B2NSb [P3m1, No. 156] by rev-vdW-DF2 => V/N 13.7 Å³ per atom
MnSiCO [Cm, No. 8], (001)-plane biaxial strain: +1.5%, cell clamped out of plane by revTPSS => net magnetization 0.00 μ_B/atom
galena (PbS) [Fm-3m] by PET-OMat-S (machine-learned potential) => longitudinal wave speed c_L in a polycrystal 3.385 km s⁻¹, polycrystalline transverse sound velocity 1.892 km s⁻¹, Debye characteristic temperature from elastic data 208.9 K [measured: longitudinal speed of sound = 3.77 km/s (galena), transverse speed of sound = 2.049 km/s (295 K, Voigt-Reuss-Hill average of measured elastic constants), Debye temperature = 227 K (cubic, single crystal)]
Ti4CN [I-4m2, No. 119], +2% strain applied along the [100] axis by DFT-PBEsol => c-axis lattice parameter 8.767 angstrom, mass per unit volume 4.678 g/cm^3, nearest-neighbor distance averaged over all atoms 2.052 angstrom, shortest center-to-vertex distance in the Ti coordination polyhedron 2.040 angstrom, longest Ti–neighbour distance in the first coordination sphere 2.129 angstrom, average strain perpendicular to the loading direction -0.423 %
ZnO [P42/mnm], +1% biaxial strain in the (001) plane by DFT (r2SCAN) => lowest q = 0 optical phonon frequency ν_opt (minus sign if imaginary) 68.88 cm-1
Sb2Te3 [R-3m], at 8 GPa by PBE0 => calculated E_g 0.00 eV [measured: Sb2Te3 (tetradymite, R-3m) at ambient pressure: band gap = 0.3 eV (298 K)]
YbMn2Sb2 [P-3m1, No. 164], -2% (0001) biaxial strain by DFT-PBEsol (remark: 4f moments left out) => net magnetization 0.00 μ_B/atom
La3YO6 [Pm, No. 6] by SCAN (remark: doubtful) => orientationally averaged effective hole mass (harmonic average) 2.191 m0
SbTaO4 [Cmmm, No. 65] by CHGNet 0.3.0 (machine-learned potential) => V/N 13.9 Å³ per atom [measured: SbTaO4 (Pnna): volume = 13.37 Å³/atom (diffraction)]
Pt3Fe [C2/m, No. 12] by MACE-MPA-0 (machine-learned potential) => V/N 15.0 Å³ per atom [measured: Pt3Fe (Pm-3m): volume = 14.42 Å³/atom (diffraction)]
WMoS2Se2 [P-6m2, No. 187] by PBE+D3(BJ) => orientationally averaged effective hole mass (harmonic average) 0.760 m0
chalcopyrite CuGaSe2 [I-42d, No. 122], at 1 GPa by PET-OMat-S (machine-learned potential) => lowest q = 0 optical phonon frequency ν_opt (minus sign if imaginary) 58.35 cm-1